Simulation summary

When TiZr$_{3}$N$_{2}$(010) surface in Amm2 (3.8 Å film) is calculated with PBE, the theoretical bandgap is 0.00 eV.
We ran HSE06@PBE on SnHfS$_{4}$(110) surface in Imma (7.8 Å film) and found that its theoretical bandgap is 1.71 eV.
We ran LDA on Ga$_{2}$SeS in C2/m and found that its theoretical bandgap is 0.99 eV.
When rhombohedral CsGeCl$_{3}$(11$\bar{2}$0) surface in R3m (11.6 Å film) is calculated with HSE06@PBE, the theoretical bandgap is 3.63 eV.
Measurements on bulk AlN (zincblende, F-43m) find a band gap of 5.34 eV. We ran PBEsol on the (110) surface of AlN in F-43m (18.6 Å film) and found that its theoretical bandgap is 2.75 eV.
We ran PBE0@PBE on the (11-20) surface of HfSiC2 in R3m (8.2 Å film) and found that its theoretical bandgap is 2.13 eV.
When SnZnO3 (R-3) is measured, the optical gap is 3.7 eV (at an unstated temperature, by optical absorption). When SnZnO$_{3}$ in C2/m is calculated with HSE06@PBE, the theoretical bandgap is 2.35 eV.
When bulk GeS2 (amorphous) is measured, the optical gap is 3.07 eV (298 K, Tauc gap). We ran rSCAN on tetragonal GeS$_{2}$(110) surface in I$\bar{4}$2d (9.8 Å film) and found that its theoretical bandgap is 2.26 eV.